With GFN1-xTB (tight binding), we obtain for WNb3S7Se (P3m1) (ε_biax = -0.5% in the (0001) plane) a V/N of 16 Å³/atom.
Calculations on MgPbZr2S6 (Pmm2) with DFT-PBEsol yield a V/N of 27 Å³/atom.
Calculations on InGaS3 (I4/mcm) with MACE-MPA-0 (machine-learned potential) yield a V/N of 21 Å³/atom.
Calculations on InGaAlP3 (P3m1) with DFT (LDA) yield a V/N of 21 Å³/atom.
Calculations on fergusonite YNbO4 (C2/c) (P = 5 GPa) with PET-OMAD-S (machine-learned potential) yield a V/N of 12 Å³/atom. In experiments on YNbO4 (C2/c) at ambient pressure, the volume is 12.22 Å³/atom (diffraction).
With PET-OMAD-S (machine-learned potential), we obtain for NbTi3Si2Ge2 (Pmmm) (+2% strain applied along the [001] axis) a V/N of 15 Å³/atom.
With DFT-PBEsol, we obtain for Pt3Pd5Si8 (Pm) a V/N of 15 Å³/atom.
With DFT-PBE, we obtain for LuAlO3 (P63/mmc) a V/N of 11 Å³/atom.
With DFT-PBE, we obtain for cubic Laves phase HfW2 (+1% strain applied along the [111] axis) a V/N of 18 Å³/atom. Experimentally, unstrained HfW2 (Fd-3m) has a volume of 18.23 Å³/atom (diffraction).
With DFT (LDA), we obtain for Ge2SiN4 (P21/m) (ε_biax = -0.75% in the (001) plane) a V/N of 11 Å³/atom.
Calculations on Pd4InGe (P-6m2) with PET-MAD-S 1.6 (machine-learned potential) yield a V/N of 16 Å³/atom.
With DFT (LDA), we obtain for Ag6InSn (P4/mmm) a V/N of 17 Å³/atom.